With vdW-DF3-opt1, we obtain for tetragonal MgZnPb<sub>2</sub>As<sub>4</sub> (I-4) (under uniaxial strain of +2.4% in the [100] direction) an energy difference ΔE with respect to the unstrained lattice of 1.553 meV/atom and a σ<sub>uniaxial</sub> (tensile > 0) of 0.825 GPa.

With hybrid DFT (HSE06), we obtain for tetragonal ErIrSi<sub>3</sub> (I4mm) a mean density of states in a window of roughly ±0.2 eV centred on E<sub>F</sub> of 0.793 states/eV per atom, a spin polarisation near the Fermi level of -73.42 % and a maximum local spin moment of 2.464 μ_B.

With DFT (r2SCAN), we obtain for tetragonal ScZr<sub>2</sub>HgN (P4/mmm) (remark: without LO-TO splitting) a highest-frequency Γ mode without LO–TO splitting of 536 cm^-1.

Calculations on orthorhombic Al<sub>2</sub>BP<sub>3</sub> (Imm2) ((001) in-plane biaxial strain of +2.25%, no out-of-plane cell relaxation) with DFT (PBEsol) yield an energy difference ΔE with respect to the unstrained lattice of 11.96 meV/atom and an average of the two in-plane principal stresses (tension taken as positive) of 4.774 GPa.

With DFT (r2SCAN), we obtain for orthorhombic In<sub>4</sub>AlPAs<sub>4</sub> (Imm2) a lowest zone-center optical phonon frequency (negative if imaginary) of 47.12 cm^-1.

Calculations on tetragonal CsIn<sub>4</sub>Cl<sub>5</sub> (I4/m) with PET-OMAD-S (machine-learned potential) (remark: without LO-TO splitting) yield a highest-frequency Γ mode without LO–TO splitting of 169 cm^-1.

Calculations on tetragonal silicon(IV) sulfide (SiS<sub>2</sub>) (I4/mcm) with r2SCAN+SOC yield a mean atomic volume of 18.2 Å³ per atom. Measurements on SiS2 (I-42d) find a volume of 21.34 Å³/atom (diffraction).

Calculations on orthorhombic NbPt (Pmma) (under uniaxial strain of +0.8% in the [001] direction) with SevenNet-0 (machine-learned potential) yield a lowest zone-center optical phonon frequency (negative if imaginary) of 61.90 cm^-1.